DFT results

According to DFT-PBEsol, Fe<sub>5</sub>Pt<sub>4</sub>Ni (Pmmm) (biaxial ε<sub>∥</sub> = +1.2%, (001) plane) has a near-Fermi-level density of states (DOS, window half-width ≈ 0.2 eV) of 0.657 states/eV per atom, a spin polarization near E<sub>F</sub> of -37.04 %, a largest on-site spin moment of 2.906 Bohr magnetons, an energy relative to the unstrained structure of 5.369 meV per atom and an average in-plane stress (tensile positive) of 5.375 GPa.

At the rev-vdW-DF2 level, SnAt<sub>2</sub> (P6<sub>3</sub>mc) shows an electron effective mass m* of 0.18 m₀.

According to r2SCAN+D3(BJ), SbGaSe2Te (R3m) (at 8 GPa) (remark: doubtful: the average over energy may be far from the value at the Fermi level itself, and can even change the other way) has a near-Fermi-level density of states (DOS, window half-width ≈ 0.2 eV) of 0.238 states/eV per atom.

According to DFT-r2SCAN, Co7Ni2Cu (P3m1) (at 4 GPa) has a near-Fermi-level density of states (DOS, window half-width ≈ 0.2 eV) of 0.652 states/eV per atom, a spin polarization near E<sub>F</sub> of -60.87 % and a largest on-site spin moment of 1.844 Bohr magnetons.

At the DFT-r2SCAN level, TaCo (Pm-3m) (remark: not the ground state) shows a crystal density of 13.76 g cm⁻³, an avg. NN distance r<sub>NN</sub> of 2.659 angstrom, a unit-cell parameter a of 3.071 angstrom and an average distance from the Co site to its 8 nearest neighbors of 2.659 angstrom.

At the TM level, SbAuF<sub>6</sub> (R-3) (remark: doubtful: it includes the strain energy of another functional's geometry) shows a formation energy of -1.84 eV/atom.

According to DFT-r2SCAN, Ti<sub>3</sub>TaC<sub>3</sub> (Cmcm) has a cell volume per atom of 11.6 A^3/atom.

According to DFT-PBEsol, EuB<sub>6</sub> (Pm-3m) has a cell volume per atom of 10.0 A^3/atom. Experimentally, it has a volume of 10.51 Å³/atom (diffraction).

According to DFT-HSE06, B20 CoSi (P213) (-1% uniaxial strain along [111]) has a cell volume per atom of 10.3 A^3/atom.

According to DFT-PBEsol, URh2Si2 (Fmmm) (+1.5% biaxial strain in the (110) plane) has a near-Fermi-level density of states (DOS, window half-width ≈ 0.4 eV) of 1.543 states/eV per atom, a largest on-site spin moment of 1.735 Bohr magnetons, an energy relative to the unstrained structure of 9.610 meV per atom and an average in-plane stress (tensile positive) of 6.113 GPa. Experimentally, unstrained URh2Si2 (I4/mmm) has an ordered moment of 1.96 μB (powder, for U, 4.2 K, neutron diffraction).

According to DFT-PBEsol, Nb<sub>2</sub>CSb MAX phase (P6<sub>3</sub>/mmc) (remark: without LO-TO splitting) has an ω<sub>max</sub>(Γ) of 617 1/cm.

According to r2SCAN+SOC, Cu<sub>8</sub>In<sub>3</sub>Sn (R3m) has a near-Fermi-level density of states (DOS, window half-width ≈ 0.4 eV) of 0.218 states/eV per atom.

At the DFT-PBEsol level, Sc2In2P3F3 (C2) (+3% uniaxial strain along [010]) shows an electron effective mass m* of 0.23 m₀.

At the DFT-r2SCAN level, tetragonal Co3AuN (P-4m2) (remark: not the ground state) shows a magnetic moment of 0.00 μB per atom.

According to HISS, Hg3Zn2STe4 (R3m) has a theoretical band gap of 0.59 eV.

According to DFT (LDA), H<sub>3</sub>PO<sub>4</sub> (Cm) has a cell volume per atom of 7.8 A^3/atom. Measurements on H3PO4 (P212121) find a volume of 8.58 Å³/atom (295 K, diffraction).